r²SCAN gives Sc$_{3}$RuC$_{4}$ (#71) a V/N of 12 Å³/atom. Experiment gives it a volume of 11.51 Å³/atom (293 K, diffraction).